{"compound": "MgIr3", "space_group": "Imm2", "method": "DFT-r2SCAN", "bulk modulus K [GPa]": 270}
{"compound": "dolomite-type barium titanium borate", "method": "DFT-r2SCAN", "bulk modulus K [GPa]": 106}
{"compound": "ordered PbTe0.5S0.5", "space_group": "R-3m, #166", "method": "DFT-r2SCAN", "bulk modulus K [GPa]": 49}
{"compound": "calcium metagermanate", "space_group": "R-3, #148", "method": "DFT-r2SCAN", "bulk modulus K [GPa]": 159, "lab value": "CaGeO3 (orthorhombic perovskite, Pnma): bulk modulus 194 GPa (single crystal, high-pressure single-crystal X-ray diffraction)"}
{"compound": "LiLa4NiO8", "space_group": "Cmmm, #65", "method": "r2SCAN+U", "bulk modulus K [GPa]": 148}
{"compound": "Cu2SiTe2Se", "space_group": "Cmc21, #36", "method": "r2SCAN+rVV10", "bulk modulus K [GPa]": 65}
{"compound": "Zr2AgCd", "space_group": "P4mm", "method": "DFT-r2SCAN", "bulk modulus K [GPa]": 94}
{"compound": "YMn2PN", "space_group": "Cmcm", "method": "DFT-r2SCAN", "bulk modulus K [GPa]": 112}
{"compound": "Bi5CuS8", "space_group": "C2", "method": "r2SCAN+rVV10", "bulk modulus K [GPa]": 52}
{"compound": "NiRh2Zn3", "space_group": "P4/mmm, #123", "method": "DFT-r2SCAN", "bulk modulus K [GPa]": 187}
{"compound": "Tm3Pt", "space_group": "Pnma", "method": "DFT-r2SCAN", "bulk modulus K [GPa]": 64}
{"compound": "NiAs-type titanium monoantimonide", "space_group": "P63/mmc, #194", "method": "r2SCAN+rVV10", "bulk modulus K [GPa]": 98}